Within HSE, monoclinic La2 Mg1 O6 Ti1 (P21/c, no. 14) is found to have a calculated smallest direct gap of 5.008 eV.

rhombohedral Ba1 K2 Mo2 O8 (R-3m, no. 166) (-2% [1-100] uniaxial strain) was studied in GGA-PBEsol, where its calculated smallest direct gap equals 4.577 eV.

Within evGW@r2SCAN, monoclinic Al1 Ga1 N2 (P2/m, no. 10) is found to have a calculated smallest direct gap of 4.195 eV.

orthorhombic Ge2 Hf1 O8 Pb1 (Pmmm, no. 47) (lattice fixed to that of HfSnGe2O8) was studied in GW (G0W0 from PBEsol), where its calculated smallest direct gap equals 2.140 eV.

Experiment gives unstrained GaN (wurtzite, P63mc) a band gap of 3.4 eV (optical). wurtzite GaN (P63mc, no. 186) (uniaxial ε_[11-20] = +2.4%, ε⊥ = 0) was studied in HSE, where its calculated smallest direct gap equals 3.033 eV, its energy relative to the unstrained cell equals 7.415 meV/atom and its uniaxial stress, positive in tension equals 8.395 GPa.

Within DSH, trigonal As1 Bi1 O6 Sr1 (P312, no. 149) is found to have a calculated smallest direct gap of 4.958 eV.

Within HSE, SbAsN6 (R3) (+1% uniaxial strain along [11-20]) is found to have a calculated smallest direct gap of 1.904 eV.

Experiment gives Hf1 Se2 (1T, P-3m1) a smallest direct gap of 2.02 eV (reflectivity). Within vdW-DF3-opt1, hexagonal Hf1 Se2 (P63mc, no. 186) is found to have a calculated smallest direct gap of 1.328 eV.

Within DFT-LDA, CsH2I (Pmmn) (+2.4% biaxial strain in the (001) plane, other dimensions held) is found to have a calculated smallest direct gap of 4.562 eV.

Within PBE0, orthorhombic Bi1 O4 P1 (Cmcm, no. 63) (P = 4 GPa) is found to have a calculated smallest direct gap of 6.347 eV.

orthorhombic O4 Sb1 Sc1 (Cmmm, no. 65) (-1.6% [010] uniaxial strain) was studied in RS-DDH, where its calculated smallest direct gap equals 3.833 eV.

triclinic Ca1 Ga2 S3 Se1 (P1, no. 1) was studied in HSE, where its calculated smallest direct gap equals 3.945 eV, its hole mass (harmonic mean over directions) equals 0.945 m_e, its shear modulus (Hill average) equals 13.69 GPa, its Young's modulus (Hill average) equals 35.23 GPa, its Poisson's ratio (Hill average) equals 0.287 and its longitudinal speed of sound in a polycrystal equals 3.683 km/s.